DFT results

formula & symmetry & case & method & remark & result & expt. \\
\hline
B11 AuTi & P4/nmm & +2.4% strain along [001], no Poisson relaxation & rev-vdW-DF2 & without LO-TO splitting & highest zone-center phonon 273 cm⁻¹ & - \\
beta-cristobalite-type germania & I$\bar{4}$2d & under uniaxial strain of -1.2% in the [001] direction & r2SCAN-L & - & volume 15.9 Å³ per atom & unstrained GeO2 (P42/mnm): volume = 9.26 Å³/atom (diffraction) \\
MoW$_{4}$Nb & C2/m & P = 6 GPa & GGA-PBEsol & - & density of states within about 0.2 eV of the Fermi level 0.403 states/eV per atom & - \\
Ga5P4Sb & R3m & at 4.5 GPa & HISS+SOC & - & theoretical band gap 0.55 eV & - \\
CsHO & Cmc2$_{1}$ & - & DFT-LDA & - & volume 16.5 Å³ per atom & - \\
AlCoPtTi & F$\bar{4}$3m & - & WC & not the ground state & density of states within about 0.2 eV of the Fermi level 0.773 states/eV per atom; mean Fermi velocity 2.179 10⁵ m/s; spin polarisation near the Fermi level -11.85 %; largest spin moment on one atom 1.263 μB & - \\
ordered Ba$_{0.5}$Sr$_{0.5}$Cu$_{2}$ & Immm & - & r2SCAN+rVV10 & - & formation energy 0.01 eV per atom & - \\
ordered TiPTe$_{0.5}$Se$_{0.5}$ & Imm2 & - & HSE06 hybrid DFT & - & formation energy -0.93 eV per atom & - \\
Ga5P4As & Imm2 & - & DFT-LDA & - & formation energy -0.40 eV per atom & - \\
Ag$_{4}$MgCa & F$\bar{4}$3m & - & rSCAN & - & formation energy -0.20 eV per atom & - \\
Li$_{2}$SiSSe$_{2}$ & Imm2 & constrained to the Li$_{2}$GeSSe$_{2}$ lattice & GGA-PBEsol & without LO-TO splitting & highest zone-center phonon 478 cm⁻¹ & - \\
AgYGe & P6$_{3}$mc & - & GGA-PBEsol & - & density of states within about 0.2 eV of the Fermi level 0.154 states/eV per atom & - \\
PdC$_{2}$ & Pa$\bar{3}$ & constrained to the PdN$_{2}$ lattice & r2SCAN meta-GGA & - & density of states within about 0.4 eV of the Fermi level 0.326 states/eV per atom & - \\
In$_{2}$Al$_{3}$AsBi$_{4}$ & R3m & - & HSE12s & - & density of states within about 0.2 eV of the Fermi level 0.036 states/eV per atom & - \\
Sr3InO & Pm-3m & on the lattice of Ba3InO & DFT-LDA & - & theoretical band gap 0.00 eV & - \\
AlB$_{3}$N$_{4}$ & P$\bar{4}$m2 & P = 3 GPa & GGA-PBEsol & - & lowest optical phonon at the zone centre (negative if imaginary) 278.8 cm⁻¹; mean lattice thermal conductivity at 300 K 243.9 W/(m K); lattice thermal conductivity across the c axis at 300 K 287.4 W/(m K); lattice thermal conductivity along the c axis at 300 K 157.0 W/(m K); mean lattice thermal conductivity at 300 K with a single isotope of each element 271.1 W/(m K) & - \\
Al4SbAs3 & P21 & - & HSE06 hybrid DFT & - & lowest optical phonon at the zone centre (negative if imaginary) 78.64 cm⁻¹ & - \\
SrIrGe2 & R-3m & - & DFT-LDA & - & bulk modulus 92 GPa & - \\
NiFeLaSi$_{2}$ & I$\bar{4}$m2 & - & HSE06 hybrid DFT & without LO-TO splitting & highest zone-center phonon 366 cm⁻¹ & - \\
ordered LiSe$_{0.75}$S$_{0.25}$ & P3m1 & - & GGA-PBEsol & - & volume 18.0 Å³ per atom & - \\
AuAg2Zn & P4/mmm & - & optB88-vdW & without LO-TO splitting & highest zone-center phonon 181 cm⁻¹ & - \\
TiAl2 & Cmcm & - & r2SCAN meta-GGA & doubtful & Drude plasma energy (mean over directions) 3.738 eV; resistivity times mean free path, ρλ (mean over directions) 13.55 10⁻¹⁶ Ω m² & - \\
CuNiCaLa & Amm2 & - & GGA-PBEsol & - & bulk modulus 51 GPa & - \\
LaAlSeS & Pm & +1.6% biaxial strain in the (001) plane & r2SCAN meta-GGA & - & volume 24.4 Å³ per atom & - \\